Simulation summary

| compound | symmetry | case | theory | remark | result | experiment |
|---|---|---|---|---|---|---|
| Ru3Co5 | Cmm2 | neutral Co vacancy (next to 6 Co and 6 Ru), 32-atom cell, Ru-rich | OFR2 | doubtful: it includes the strain energy of another functional's geometry | E_form 2.17 eV | - |
| LaScTl2Se4 | P2/m | Cd substituting for Sc, 1 in 4 | optB86b-vdW | doubtful: it includes the strain energy of another functional's geometry | energy of substitution 3.73 eV | - |
| PbO | P63mc | sheet, 2 layers | rVV10 | doubtful | ionization potential 4.48 eV | - |
| Ga₅N₃Se₂S | Pmm2, #25 | - | PBEsol | - | V/N 15.6 Å³/atom | - |
| Sc₄Au₃In | R-3m, #166 | (11-20)-oriented surface, slab thickness = 12.0 Å | SOGGA | - | N(E) within ~0.2 eV of EF 0.892 states/eV per atom | - |
| Na₂Ge₃P₃ | P-1, #2 | Sb dopant on a P site (site 3 of 3), on 1 of 18 sublattice sites | r2SCAN | - | lattice constant a 3.640 Å; cell parameter along the b axis 9.048 Å; unit-cell parameter c 11.38 Å; mean dopant–neighbour distance over the 3 closest atoms 2.641 Å; volumetric strain based on volume per atom 1.180 % | - |
| Pd2Ag7 | P-31m | (10-10) surface, 8.5 Å film | r2SCAN | - | WF 4.13 eV | - |
| LaBS₃ | C2/m, #12 | Zn dopant on a B site, on 1 of 8 sublattice sites | r2SCAN | - | energy of substitution 0.95 eV | - |
| stannite-type Cu₂ZnGeTe₄ | - | Al dopant on a Ge site, on 1 of 5 sublattice sites | PBEsol | - | computed HOMO-LUMO gap 0.000 eV | - |
| Ir₄Co₅ | - | thin (110)-oriented layer, ~11 Å slab cut parallel to the {100} planes of the cubic parent structure | PBEsol | - | net spin moment 0.79 Bohr magnetons per atom | - |
| Ta₈Cr | I4/mmm, #139 | (110)-oriented surface, slab thickness = 6.9 Å | HSE06 | - | WF 4.98 eV | - |
| body-centered tetragonal gallium | - | (001)-oriented surface, slab thickness = 11.2 Å | HSE12s | doubtful | N(E) within ~0.2 eV of EF 0.345 states/eV per atom | - |
| Cr₂NiB₂ | P4/mbm, #127 | N dopant on a B site, on 1 of 16 sublattice sites | BLYP | - | N(E) within ~0.4 eV of EF 0.776 states/eV per atom | - |
| WMoS₃Se | - | As dopant on a S site (site 2 of 3) in a sheet, with 5.56% arsenic | HSE06 | doubtful | WF 5.87 eV | - |
| CaPtGe | P31m | Si substituting for Ge, 1 in 9 | r2SCAN | - | lattice constant a 7.050 Å; unit-cell parameter c 4.048 Å; mean dopant–neighbour distance over the 4 closest atoms 2.573 Å; volumetric strain based on volume per atom -0.505 % | - |
| At₂Br | C2, #5 | two-dimensional (2D) nanosheet, 4-layer | r2SCAN+D3(BJ) | - | average electron effective mass 0.56 m_0 | - |
| rock-salt SnSe | Fm-3m | (110) surface, 8.4 Å film | revTPSS | - | CBM depth below vacuum 3.75 eV | SnSe (orthorhombic (GeS-type, Pnma)): electron affinity 4.03 eV ((100) face, photoemission plus optical absorption) |
| scheelite-type scandium vanadate | I4₁/a, #88 | (001)-oriented surface, slab thickness = 13.2 Å | PBEsol | - | ionization potential 7.74 eV | - |
| RaNaAgSiS₄ | C2, #5 | - | PBEsol | - | median photon energy of the optical transitions 6.065 eV; ΔE_mix vs. I222 RaAg₂SiS₄ and I222 RaNa₂SiS₄ -8.425 meV per atom | - |
| Ag₂VPO₆ | C2/m, #12 | - | r2SCAN | doubtful | hole eff. mass (directional harmonic avg.) 3.076 m_0 | - |
| MgZrNi₂Bi₂ | I-42d, #122 | (110)-oriented surface, slab thickness = 10.9 Å | vdW-DF3-opt2 | doubtful: it includes the strain energy of another functional's geometry | surface energy 1.31 J/m2 | - |
| TiNbCN | C2/m, #12 | (001)-oriented surface, slab thickness = 15.5 Å | r2SCAN | - | nearest-neighbor distance averaged over all atoms 2.069 Å; extent of the slab's atomic coordinates along the surface normal 14.67 Å; shortest interatomic contact 1.903 Å | - |
| In₃BP₄ | Pmm2, #25 | - | r2SCAN | - | average electron effective mass 0.30 m_0 | - |
| SrNi₂ZnF₈ | Cmmm, #65 | H dopant on a F site (next to 2 Ni and 1 Zn), on 1 of 32 sublattice sites | HSE06 | - | energy of substitution 4.27 eV | - |
| scheelite-type rubidium perrhenate | - | (001)-oriented surface, slab thickness = 13.0 Å | AM05 | - | computed electronic band gap 4.20 eV | - |
| SrMg₆Al₂ | P4/mmm, #123 | neutral missing Al atom, 72-atom supercell, elemental reference states | HSE06 | doubtful: it includes the strain energy of another functional's geometry | E_form 0.67 eV | - |
| Cd₄HgTe₅ | I-4m2, #119 | (100)-oriented surface, slab thickness = 9.2 Å | r2SCAN | - | CBM depth below vacuum 3.93 eV | - |
| Ba₅SnS₆ | C2/m, #12 | (010)-oriented surface, slab thickness = 6.6 Å | HSE06 | - | ionization potential 3.12 eV | - |
| Mg₄NbPd₅ | P4/mmm, #123 | - | PET-MAD-S 1.6 (machine-learned potential) | - | stiffness matrix element C44 68.91 GPa; Poisson's ratio (Voigt–Reuss–Hill average) 0.326; longitudinal sound speed in the polycrystalline material 4.553 km s⁻¹; vt (polycrystal) 2.314 km s⁻¹; Debye temperature from elastic constants 307.7 K | - |
| Cs₂LiBi | Cmcm, #63 | - | PBE0-1/3 | - | computed maximum gap around the Fermi energy 2.165 eV; computed HOMO-LUMO gap 2.165 eV | - |
| TiVO₄ | Pmma, #51 | (110)-oriented surface, slab thickness = 7.9 Å | HSE06 | doubtful | computed electronic band gap 0.97 eV | - |
| BaPd₃Ga₂ | P6/mmm, #191 | Au dopant on a Pd site, on 1 of 18 sublattice sites | vdW-DF3-opt2 | - | N(E) within ~0.4 eV of EF 0.387 states/eV per atom | - |